Simulation summary

Compound & Symmetry & System & Method & Result & experiment \\
\hline
MgGa$_{3}$ & Pm-3m, #221 & - & PBEsol+SOC & density of states within about 0.2 eV of the Fermi level 0.352 states/eV per atom & - \\
Sr$_{2}$Sc$_{2}$O$_{5}$ & C2/m, #12 & at 10 GPa & GGA-PBEsol & static dielectric constant 14.0 & - \\
ordered LaNi$_{4}$Si$_{0.5}$Ge$_{0.5}$ & Immm, #71 & - & PBEsol+DMFT & largest lasting moment of a d shell in the paramagnet 0.078 μB; largest instantaneous moment of a d shell 1.012 μB; mass enhancement of the quasiparticles 1.344 & - \\
MgLuCu$_{3}$Ag & R3m, #160 & - & r²SCAN & density 8.583 g/cm³; mean distance to the nearest neighbour 2.693 Å; lattice constant a 5.088 Å; lattice constant c 12.89 Å; mean distance from the Lu site to its 16 nearest neighbours 3.052 Å & - \\
ordered Mg$_{0.5}$Cd$_{0.25}$Zn$_{0.25}$Se$_{0.25}$S$_{0.75}$ & Pm, #6 & - & OFR2 & volume 22.9 Å³ per atom & - \\
TaMoAs2 & Imm2 & -1% biaxial strain in the (100) plane & GGA-PBEsol & electron-phonon coupling constant λ 0.312; electrons' mean free path at 300 K 7.877 nm & - \\
HfNi$_{5}$ & Cmmm, #65 & biaxially strained by -1.5% in the (100) plane & r²SCAN & lowest optical phonon at the zone centre (negative if imaginary) 123.1 cm⁻¹ & - \\
InNbO4 & P2/c & - & GGA-PBEsol & calculated smallest direct gap 3.402 eV & - \\
Ruddlesden–Popper Cs2CdCl4 & I4/mmm & - & GGA-PBEsol & volume 32.8 Å³ per atom & volume = 33.36 Å³/atom (diffraction) \\
Be2Cd2HgS5 & R3m & - & HSE & calculated band gap 1.72 eV & - \\
rock-salt HfN & Fm-3m & +5.4% shear strain between [110] and [001] & HSE & calculated band gap 0.00 eV & unstrained HfN (Fm-3m): band gap = 0 eV (a metal, no gap) \\
B$_{8}$P$_{5}$Sb$_{3}$ & Pm, #6 & - & r²SCAN & mean distance from the B site to its 4 nearest neighbours 2.087 Å & - \\
Sc$_{4}$CuAgGa$_{6}$ & Fmm2, #42 & - & r²SCAN & formation energy -0.58 eV per atom & - \\
MnGaSn & I4mm, #107 & - & PBEsol+DMFT & largest lasting moment of a d shell in the paramagnet 3.078 μB; largest instantaneous moment of a d shell 3.331 μB & - \\
Li$_{2}$TiN$_{2}$ & P-3m1, #164 & -1.2% strain applied along the [1-100] axis & PET-MAD-S 1.6+D3(BJ) (machine-learned potential) & volume 8.5 Å³ per atom & - \\
Sr$_{2}$IrCuN$_{2}$ & Pmmm, #47 & - & GGA-PBEsol & density of states within about 0.2 eV of the Fermi level 0.318 states/eV per atom; shear modulus (Hill average) 51.09 GPa; Young's modulus (Hill average) 132.1 GPa; Poisson's ratio (Hill average) 0.292; longitudinal speed of sound in a polycrystal 4.901 km/s; transverse speed of sound in a polycrystal 2.654 km/s & - \\